Calculated properties

formula, symmetry, case, lab value, theory, remark, EA [eV]
PbSO3, P21/m, "(010) surface, 8.0 Å film", -, DFT-r2SCAN, -, 3.28
Al2 In1 N3, Cmc2₁, "(110)-oriented surface, 14.7 Å thick film", -, PW91, -, 3.51
Al5 As1 P4, I4̄, "(100)-oriented surface, 8.8 Å thick film", -, DFT-PBE, -, 4.62
Al1 Sb2 Sc1, R3m, "(112̄0)-oriented surface, 8.9 Å thick film", -, DFT (LDA), "doubtful: the cells may differ in a second way, such as a distortion that only some of them made, so their differences needn't come from the stated change", 4.90
Al1 B1 N1 P1, P3m1, "(112̄0)-oriented surface, 11.1 Å thick film", -, DFT-PBEsol, -, 3.54
ilmenite-type MgGeO3, R-3, "(11-20) surface, 5.0 Å film", -, DFT-PBEsol, -, 4.21
hafnon (hafnium silicate), -, "(110)-oriented surface, 4.7 Å thick film", -, HSE06@PBE, -, 3.44
gallium selenide (GaSe), -, "As_Se in a sheet, 12.5% As doping", -, DFT-PBE, doubtful, 5.40
gallium phosphide (GaP), -, "(110)-oriented surface, 15.4 Å thick film", "electron affinity = 3.74 eV ((110) face, photoemission ionisation energy less the band gap)", DFT-r2SCAN, -, 4.21
silver chloride (AgCl), -, "(001) surface slab, t ≈ 11 Å, outermost Ag atoms replaced with Na", -, vdW-DF-cx, -, 2.96
Ge7 Si1, C2/m, "(001)-oriented surface, H-capped slab of thickness 8.0 Å", -, PBE+D3, -, 3.36
Al1 N1 O4, I4̄, "(100)-oriented surface, 4.6 Å thick film", -, PBE0@PBE, -, 3.64
Na2Te, Fm-3m, "(111) surface, 8.4 Å film", -, rSCAN, -, 1.72
Ag1 Cu1 I2, P3m1, "(112̄0)-oriented surface, 4.3 Å thick film", -, DFT-PBEsol, -, 2.94
O6 Sn1 Sr2 Ti1, I4/m, "(100)-oriented surface, 5.6 Å thick film", -, DFT-PBEsol, -, 2.44
As3 Sb3 Se4 Te5, -, two-dimensional crystal, -, vdW-DF-C09, doubtful, 4.13
Cd1 O3 P1, -, two-dimensional crystal, -, PBE+SOC, -, 6.05
HZO (HfZrO₄), Pmmn, "(100)-oriented surface, 7.1 Å thick film", -, PBE0@PBE, -, 1.12
As3 Ga1 In2, P3m1, "(112̄0)-oriented surface, 6.3 Å thick film", -, DFT-PBEsol, -, 4.63
Al1 As1 In2 Sb2, Imm2, "(010)-oriented surface, 13.3 Å thick film", -, DFT-PBE, -, 3.86
S1 Sb2 Se1 Te1, -, "V_Se⁰ in a sheet, 35-atom supercell", -, DFT-HSE06, doubtful, 4.88
CdHgZn3S5, R3m, "(11-20) surface, 5.9 Å film", -, DFT-PBEsol, -, 4.07
strontium telluride (SrTe), -, "(110) surface slab, t ≈ 9 Å, outermost Sr atoms replaced with Pb", -, DFT-HSE06, -, 4.15
NaBiS2, R-3m, "(11-20) surface, 8.0 Å film", -, PBE+D3(BJ), -, 2.92
Al4 S2 Se1 Te1, -, "V_Se⁰ in a sheet, 32-atom supercell", -, LAK, doubtful, 3.83
Hf1 S8 Sn2 Zr1, Pm, "two-dimensional crystal, 1-layer-thick film", -, HSE06@PBE, -, 4.92
Bi3 I3 Pt4 Tl2, Cm, "two-dimensional crystal, 2L", -, r2SCAN+D3(BJ), doubtful, 3.84
Ge2STe, Cm, "(010) surface, 6.0 Å film", -, DFT-PBEsol, -, 4.23
aluminum nitride (AlN), -, "(101̄0)-oriented surface, 10.8 Å thick film", AlN (P63mc): electron affinity = 1.9 eV, DFT-PBE, -, 3.01
4H-tin disulfide, -, "two-dimensional crystal, 3L", SnS2 (P-3m1): electron affinity = 4.2 eV, PBE+D3, -, 5.32
Al1 In1 N5 Sc2 Y1, Imm2, "(010)-oriented surface, 9.2 Å thick film", -, DFT-r2SCAN, -, 2.57
Bi1 I2 S2 Sb1, Pmc2₁, "two-dimensional crystal, 1-layer-thick film", -, PBE+D3(BJ), -, 4.43